Computed values

Al3GaLa (No. 42); r2SCAN meta-GGA; V/N: 20.7 Å3/atom
CaWO4 (calcium wolframate) (No. 13), +1.6% (100) biaxial strain; vdW-DF-cx; V/N: 12.8 Å3/atom; vs observed: unstrained CaWO4 (I41/a): volume 13.02 Å³/atom (298 K, diffraction)